{"formula": "Fe2Co3Si", "sg": "Cmmm", "xc": "r²SCAN", "enthalpy of formation [eV/atom]": -0.3}
{"formula": "GeLa", "sg": "Cmcm, no. 63", "xc": "r²SCAN", "enthalpy of formation [eV/atom]": -0.9}
{"formula": "powellite (CaMoO₄)", "xc": "r²SCAN", "enthalpy of formation [eV/atom]": -2.8, "experiment": "formation enthalpy = -1545 kJ/mol (298.15 K, solution calorimetry and solubility)"}
{"formula": "Mo₈Ta", "sg": "I4/mmm, no. 139", "xc": "r²SCAN", "enthalpy of formation [eV/atom]": -0.1}
{"formula": "InNbRh₂", "sg": "I4/mmm, no. 139", "xc": "r²SCAN+rVV10", "enthalpy of formation [eV/atom]": -0.5}
{"formula": "In₂O₇Ti₂", "sg": "Fd3̄m, no. 227", "xc": "r²SCAN+rVV10", "enthalpy of formation [eV/atom]": -2.6}
{"formula": "Dy₃Se₂Te", "sg": "P3̄m1, no. 164", "xc": "r²SCAN+rVV10", "enthalpy of formation [eV/atom]": -1.9}
{"formula": "MgFe2O4", "sg": "Fd-3m", "xc": "r²SCAN+U", "enthalpy of formation [eV/atom]": -2.1, "experiment": "formation enthalpy = -1427.7 kJ/mol (298 K)"}
{"formula": "ordered Hg₀.₅Cd₀.₅O", "sg": "C2/m, no. 12", "xc": "HSE06+D3", "enthalpy of formation [eV/atom]": -0.7}
{"formula": "Hf₂N", "sg": "Pnnm, no. 58", "case": "no spin", "xc": "r²SCAN+rVV10", "enthalpy of formation [eV/atom]": -1.4}
{"formula": "Mo₄Si₃Ta", "sg": "I4/mcm, no. 140", "xc": "r²SCAN", "enthalpy of formation [eV/atom]": -0.4}
{"formula": "CsCu₂In₉", "sg": "P6/mmm, no. 191", "xc": "r²SCAN+rVV10", "enthalpy of formation [eV/atom]": -0.1}
{"formula": "Y2(SeO4)3", "sg": "Pbcn", "xc": "r²SCAN", "enthalpy of formation [eV/atom]": -1.7}
{"formula": "AlSbTeZn", "sg": "R3m, no. 160", "xc": "HSE06+D3", "enthalpy of formation [eV/atom]": -0.3}
{"formula": "InO₄V", "sg": "P1̄, no. 2", "xc": "HSE", "enthalpy of formation [eV/atom]": -2.0}
{"formula": "MoPd₄", "sg": "R3̄m, no. 166", "xc": "r²SCAN", "enthalpy of formation [eV/atom]": 0.0}
{"formula": "bixbyite Lu₂O₃", "xc": "HSE", "enthalpy of formation [eV/atom]": -3.7, "experiment": "formation enthalpy = -1878.2 kJ/mol (cubic, 298 K)"}
{"formula": "BiInO4", "sg": "P2/c", "xc": "HSE", "enthalpy of formation [eV/atom]": -1.1}
{"formula": "Ge₃Ni₂Y", "sg": "I4/mmm, no. 139", "xc": "r²SCAN", "enthalpy of formation [eV/atom]": -0.6}
{"formula": "GaMg₂O₆Sb", "sg": "R3, no. 146", "xc": "r²SCAN", "enthalpy of formation [eV/atom]": -2.3}
{"formula": "S₃Sb₈", "sg": "R3̄m, no. 166", "xc": "r²SCAN+D4", "enthalpy of formation [eV/atom]": -0.1}
{"formula": "RbRu₂S₂", "sg": "I4/mmm, no. 139", "xc": "r²SCAN", "enthalpy of formation [eV/atom]": -0.7}
{"formula": "BaGa₂Se₄", "sg": "P4/nbm, no. 125", "xc": "r²SCAN+rVV10", "enthalpy of formation [eV/atom]": -1.3}
{"formula": "LaCuZn3", "sg": "Cmcm", "xc": "r²SCAN+rVV10", "enthalpy of formation [eV/atom]": -0.3}